Computed values

| crystal | symmetry | system | expt. | functional | average volume per atom [Å³ per atom] |
|---|---|---|---|---|---|
| LiKMoSe4 | I-4, #82 | - | - | GGA-PBEsol | 36.9 |
| GaB4N3P2 | Imm2, #44 | - | - | GGA-PBEsol | 9.2 |
| Ni6In5Sn | R32, #155 | - | - | BEEF-vdW | 18.4 |
| AgCNS | Pnnm, #58 | -0.75% biaxial strain in the (001) plane | unstrained AgCNS (Pnnm): volume 20.16 Å³/atom (diffraction) | GGA-PBEsol | 19.6 |
| IrCu3Ag2 | P-3m1, #164 | - | - | MACE-MPA-0 (machine-learned potential) | 14.5 |
| Cd4ZnSTe4 | R3m, #160 | -1.5% biaxial strain in the (11-20) plane | - | GGA-PBEsol | 30.4 |
| Ba4SnSiO8 | Pm, #6 | - | - | MACE-MPA-0 (machine-learned potential) | 19.6 |
| Pb3W2N6 | I4/mmm, #139 | - | - | r²SCAN | 15.5 |